DFT results

formula  space group  system  measured  functional  theoretical electronic band gap [eV]
ZnTe  -  uniaxial [001] strain of +2.4%, laterally clamped  unstrained ZnTe (F-43m): band gap = 2.26 eV (298 K)  HSE06 hybrid DFT  2.08
Ti2PtNiAl2  P-6m2  -  -  GGA-PBEsol  0.00
RbAlSi  P63/mmc  in the KAlSi lattice  -  M05-2X  2.39
Mg2BN2Br  C2/c  pressurized to 2 GPa  -  LAK  4.33
ordered MgS0.25Se0.75  Pmmm  -  -  HSE06 hybrid DFT  2.66
Sc2Rh3Ge  R-3m  -  -  HSE06 hybrid DFT  0.00
Rb3TlCl4  I4/mmm  -  -  r2SCAN+D3(BJ)-ATM  4.22
KB3S5  P1  -  -  HISS+SOC  4.09
ordered Cd0.25Zn0.75O  R3m  -  Cd0.25Zn0.75O (alloy, P63mc): band gap = 2.46 eV (film, near-band-edge luminescence)  mBJ  1.71
LuSbS  I4/mmm  -  -  HSE06 hybrid DFT  0.00
AgNbO3  P4mm  -  AgNbO3 (phase not stated): band gap = 2.86 eV  HSE06 hybrid DFT  2.83
Zn4SSe2Te  Pmm2  -  -  TASK  2.45